We ran HSEsol on the (100) surface of GeSiO4 (space group P-421m) (8.6 Å film) and found that its ionization potential (IP) is 9.84 eV.
When indium(III) antimonide-I is calculated with DFT-PBE (remark: doubtful), the highest Gamma-point phonon wavenumber of the calculated cell is 161.1 cm-1.
When a (100)-oriented tetragonal YCo2Ge2 surface (space group I4/mmm) (5.9 Å thin film) is calculated with DFT-PBE, the electron work function is 3.98 eV.
When a (010) film of Ba2GeSi (about 8 Å thick (on the ordered crystal's own axes), with As for the outermost Si) is calculated with PBE+D3(BJ), the electron work function is 3.13 eV.
Experiment gives SiC (P63mc) a band gap of 3.26 eV (4H polytype). When 4H-silicon carbide (space group P6_3mc) is calculated with DFT (LDA), the calculated band gap Eg is 2.18 eV.
When HgS (phase not stated) is measured, the ionisation energy is 5.9 eV (photoelectric threshold). We ran DFT-HSE06 on a (10-10)-oriented alpha-mercuric sulfide surface (8.3 Å thin film) and found that its ionization potential (IP) is 6.26 eV.
We ran DFT-PBE on a (100)-oriented orthorhombic AgLiS surface (space group Cmcm) (4.5 Å thin film) (remark: doubtful: it includes the strain energy of another functional's geometry) and found that its specific surface energy is 0.33 J/m².
We ran DFT-HSE06 on hexagonal Sr6GaN5 (space group P6_3/mcm) (remark: doubtful) and found that its calculated widest band gap in the vicinity of the Fermi level is 1.194 eV.
When a Cu_i⁰ center in trigonal Zr2SeTe3 (space group P3m1) (24-atom simulation cell) is calculated with PBE+D3(BJ), the density of states within about 0.4 eV of the Fermi energy is 0.343 states/eV per atom.
We ran DFT-r2SCAN on the (11-20) surface of PbSnSSe (space group R3m) (8.5 Å film) and found that its conduction band minimum below the vacuum level is 3.43 eV.
When an In_Fe center in trigonal ferrous iodide (FeI2) (space group P-3m1) (1 out of 8) is calculated with rev-vdW-DF2, the lattice constant a is 4.022 angstrom, the lattice constant c is 6.633 angstrom, the mean dopant-site bond length (CN = 6) is 2.940 angstrom and the atomic volume change ΔΩ/Ω0 is 3.222 %.
When a V_Au⁰ center in FeSi-type AuBe (supercell size: 32 atoms, chemical potential limit: Be-rich) is calculated with DFT-r2SCAN (remark: doubtful), the formation enthalpy is 1.12 eV.
When a neutral W vacancy in WRuN (space group P4/nmm) (24-atom cell, from the pure elements) is calculated with MACE-MPA-0 (machine-learned potential), the formation enthalpy is 0.42 eV.
We ran PET-OMat-S (machine-learned potential) on a V_Ta⁰ center in cubic TaCoSb (space group F-43m) (24-atom simulation cell, with respect to the elemental phases) and found that its formation enthalpy is -3.37 eV.
We ran RPBE on a (11-20)-oriented trigonal GaAlSb2 surface (space group P3m1) (11.0 Å thin film) (remark: doubtful: it includes the strain energy of another functional's geometry) and found that its specific surface energy is 0.35 J/m².
We ran DFT-PBEsol on a (110)-oriented NaCl-type strontia surface (9.0 Å thin film) (remark: doubtful: it includes the strain energy of another functional's geometry) and found that its specific surface energy is 1.30 J/m².
When a neutral Ga interstitial in InGa3N4 (space group P63mc) (48-atom cell, from the pure elements) is calculated with PBE+D3(BJ) (remark: doubtful: it includes the strain energy of another functional's geometry), the formation enthalpy is 6.73 eV.
When ZrTi5N6 (space group C2/m) is calculated with DFT-PBE, the minimum interatomic distance is 2.084 angstrom.
When a V_P⁰ center in 2H-aluminium phosphide (36-atom simulation cell) is calculated with DFT-HSE06, the largest single-site spin moment (m_max) is 0.131 μB.
We ran DFT-PBEsol on the (11-20) surface of Zn4SSe2Te (space group P3m1) (6.0 Å film) and found that its conduction band minimum below the vacuum level is 3.52 eV.
In experiments on CaO (Fm-3m), the mean surface energy is 1.3 J/m². We ran DFT-PBE on a (110)-oriented rock-salt quicklime surface (space group Fm-3m) (3.4 Å thin film) and found that its specific surface energy is 1.15 J/m².
We ran DFT (LDA) on a (11-20)-oriented trigonal TlGaPAs surface (space group P3m1) (4.1 Å thin film) and found that its conduction band minimum below the vacuum level is 3.89 eV.
When monoclinic Ge3Sn2SiN8 (space group Pm) is calculated with DFT-HSE06 (remark: doubtful: it includes the strain energy of another functional's geometry), the E_mix (ref. Ge3Si3N8 and Ge3Sn3N8, both P-6) is 56.51 meV per atom.
When a (010)-oriented monoclinic GaAlS3 surface (space group C2/m) (7.2 Å thin film) is calculated with PW91 (remark: doubtful: it includes the strain energy of another functional's geometry), the specific surface energy is 0.14 J/m².
We ran DFT-r2SCAN on a C_i⁰ center in hexagonal ThAl3 (space group P6_3/mmc) (24-atom simulation cell) and found that its maximum change in position of a host atom is 0.125 angstrom.
When tetragonal Lu2VAsS8 (space group I-4m2) is calculated with DFT-PBE, the reciprocal of the direction-averaged inverse hole effective mass is 1.224 m_e.
When a (010)-oriented orthorhombic HfVO4 surface (space group Cmmm) (6.7 Å thin film) is calculated with revPBE, the density of states within about 0.2 eV of the Fermi energy is 0.296 states/eV per atom and the largest single-site spin moment (m_max) is 1.076 μB.
When a V_S⁰ center (site 4 of 4) in orthorhombic NbWMo2S8 (space group Pmm2) (24-atom simulation cell, with respect to the elemental phases) is calculated with rev-vdW-DF2 (remark: doubtful: it includes the strain energy of another functional's geometry), the formation enthalpy is 3.11 eV.
We ran r²SCAN+D4 on trigonal Ga12SbTe8Se3 (space group P31m) (middle impurity pair) and found that its total magnetization of the cell is 0.000 μB and its largest single-site spin moment (m_max) is 0.000 μB.
We ran DFT-PBE on a Ga_Mg center (site 1 of 3) in tetragonal Mg5Zn2O7 (space group I4/mmm) (10% Ga doping) and found that its lattice constant a is 3.036 angstrom, its lattice constant c is 30.31 angstrom, its mean dopant-site bond length (CN = 6) is 2.182 angstrom and its atomic volume change ΔΩ/Ω0 is 2.151 %.
We ran DFT-PBEsol on orthorhombic RuMnO4 (space group Cmmm) (remark: doubtful) and found that its magnetic moment is 0.30 Bohr magnetons per atom.
We ran DFT-PBEsol on a (001)-oriented pyrite platinum diphosphide surface (11.4 Å thin film) and found that its specific surface energy is 1.69 J/m².